Calculated properties

Within PBEsol, Ta2Ir5RuGe4 (tantalum iridium ruthenium germanide) [I4/mmm] (+1.6% equibiaxial strain in (001)) (remark: doubtful) is found to have an E_strain of 10.05 meV atom⁻¹.

Within PET-OMAD-S (machine-learned potential), ZnAg2SnS4 [I222] (remark: doubtful: it relaxed to a cell whose proportions differ from the given one's by over 8%) is found to have a heat of formation of -0.34 eV per atom.

Within PBEsol, Fe5Al4Si (iron aluminum silicide) [P4/mmm] is found to have a N(E) within ~0.2 eV of E_F of 0.997 states/eV per atom, a spin polarization P close to the Fermi level of -55.72 % and a max. atomic spin moment m_s of 0.736 μ_B.

Within r2SCAN+D4, CaAlBr6 (calcium aluminum bromide) [Fm-3m] is found to have a N(E) within ~0.2 eV of E_F of 0.952 states/eV per atom.

Within r²SCAN, Ba3As2O8 [R-3m] (fixed Ba3Nb2O8 cell) is found to have an electron effective mass m* of 0.41 m0.

α-UB2C was studied in HISS, where its N(E) within ~0.2 eV of E_F equals 0.255 states/eV per atom.

Within GW (G0W0 from r2SCAN), zirconium orthogermanate (ZrGeO4) [P4/nbm] (+2% equibiaxial strain in (001)) is found to have a theoretical band gap of 5.11 eV.

LiPt2 intermetallic [Fd-3m] was studied in PBEsol, where its cell parameter a equals 7.343 Å, its D_calc equals 13.32 g cm⁻³ and its nearest-neighbor distance averaged over all atoms equals 2.746 Å. Experimentally, it has a = 7.6 Å (diffraction).